Li2PbO3, (010) film, about 14 Å thick by HISS+SOC => theoretical smallest direct gap 3.141 eV
SbTeCl (#156), two-dimensional crystal, layer number N = 1 by HISS+SOC => theoretical smallest direct gap 2.354 eV, hole conductivity effective mass (directional harmonic mean) 1.012 m0
Lu2TlF7 (#65), (100)-oriented surface, 13.7 Å thick by HSE => theoretical smallest direct gap 6.660 eV
AgBS2 (#4) by HISS => theoretical smallest direct gap 2.590 eV, hole conductivity effective mass (directional harmonic mean) 1.367 m0
GeSi3 (#59), (001)-oriented surface, H-terminated 10.9 Å slab by WC => theoretical smallest direct gap 1.084 eV
Cs2PaF7 (C2/c), (001) surface, 10.4 Å film by HISS => theoretical smallest direct gap 7.386 eV
SrTiF6 (R-3m) by GGA-PBEsol => theoretical smallest direct gap 4.543 eV
InGaN2 (#26) by GGA-PBEsol => theoretical smallest direct gap 0.468 eV; vs experiment: In0.5Ga0.5N (alloy, wurtzite, P63mc): band gap 1.75 eV (film, 295 K, optical absorption)
Pb4S3Se (#11), (010)-oriented surface, 6.3 Å thick by HSE => theoretical smallest direct gap 1.585 eV
ThCuPO (#129), (100)-oriented surface, 7.7 Å thick by r²SCAN+D4 => theoretical smallest direct gap 0.287 eV
BeZn3Se4 (#160), (11-20)-oriented surface, 3.9 Å thick by HISS => theoretical smallest direct gap 4.129 eV
Hf3SnS8 (P2/m), sheet, 2 layers by HLE16 => theoretical smallest direct gap 1.741 eV
MgPb2SSe2 (#156), (11-20)-oriented surface, 10.2 Å thick by HSE => theoretical smallest direct gap 2.071 eV
Ge2HfTiO6 (#160) by TM => theoretical smallest direct gap 2.592 eV
BiAlO3 (#54), (001)-oriented surface, 4.9 Å thick by HSE => theoretical smallest direct gap 3.715 eV
Fr2HgF2Cl2 (#139), (100)-oriented surface, 7.4 Å thick by HSE => theoretical smallest direct gap 3.976 eV